Li2ScBiS4 (lithium scandium bismuth sulfide) (C2/m), (010) face, film thickness 5.7 Å; SCAN; theoretical bandgap energy: 0.9 eV
ZnCdNi4O8 (F-43m); r2SCAN; theoretical bandgap energy: 0.0 eV
face-centered cubic platinum, (001) face, film thickness 5.9 Å; PBE+SOC; theoretical bandgap energy: 0.0 eV [experiment: bulk Pt (Fm-3m): band gap 0 eV (a metal, no gap)]
NiCu (C2/m), (110) surface, 4.7 Å film; PBEsol; theoretical bandgap energy: 0.0 eV
Mn-Cu-Cd-Al compound MnCuCdAl (P4mm); LDA; theoretical bandgap energy: 0.0 eV
rutile SnO2 (P42/mnm); HSE06@PBE; theoretical bandgap energy: 2.8 eV [experiment: band gap 3.6 eV (bulk)]
Ag-Au compound Ag3Au, (111) film, ~7 Å thick, outermost Ag replaced by Cd; PBEsol; theoretical bandgap energy: 0.0 eV
Sr2SeS (P4/mmm), (110) face, film thickness 6.2 Å; LDA; theoretical bandgap energy: 2.7 eV
W2MoSi6 (tungsten molybdenum silicide) (C2/m), (001) face, film thickness 13.4 Å; WC; theoretical bandgap energy: 0.0 eV
Mo2SSe3 (Pmn21); HSEsol; theoretical bandgap energy: 1.3 eV
thallium(I) metavanadate (TlVO3) (Pbcm), (010) face, film thickness 21.9 Å; PBE+U; theoretical bandgap energy: 2.8 eV
LiTaO3 (R-3c); HSE06@PBE; theoretical bandgap energy: 5.2 eV [experiment: LiTaO3 (R3c): band gap 4.7 eV]
Li-Pd-Ag-In compound LiPdAgIn (F-43m), (110) face, film thickness 6.8 Å; PBEsol; theoretical bandgap energy: 0.0 eV
Ni, (0001) film, about 12 Å thick, with Au for the outermost Ni; PBEsol; theoretical bandgap energy: 0.0 eV
BaSi2 (P6/mmm), (11-20) surface, 12.3 Å film; PBE+D3(BJ); theoretical bandgap energy: 0.0 eV [experiment: bulk BaSi2 (phase not stated): band gap 1.3 eV (indirect, approximate)]
Ge4SSeTe2 (Pm), sheet, 2L; LDA; theoretical bandgap energy: 0.2 eV
nickel monosilicide (NiSi) (Pmmn), (010) face, film thickness 9.8 Å; PBE; theoretical bandgap energy: 0.0 eV [experiment: bulk NiSi (Pnma): band gap 0 eV (a metal, no gap)]
normal spinel dizinc stannate; PW91; theoretical bandgap energy: 0.4 eV
AlNaKCsH6 (F-43m); GW (G0W0@PBEsol); theoretical bandgap energy: 4.4 eV
TiO2(B) (C2/m), (001) surface, 18.8 Å film; PBEsol; theoretical bandgap energy: 2.5 eV [experiment: TiO2 (TiO2 (B), C2/m): band gap 3.0 eV (n-type)]
HfVSi4 (hafnium vanadium silicide) (Amm2); LDA; theoretical bandgap energy: 0.0 eV
rubidium manganese tribromide (RbMnBr3) (P63/mmc), (10-10) face, film thickness 19.8 Å; PBE; theoretical bandgap energy: 1.2 eV
SnGe (tin germanide) (P-6m2), (0001) face, 21.6-Å-thick slab passivated with hydrogen; PBEsol; theoretical bandgap energy: 0.0 eV
rutile germanium(IV) oxide (P42/mnm); HSE06@PBE; theoretical bandgap energy: 3.4 eV [experiment: band gap 4.68 eV (rutile)]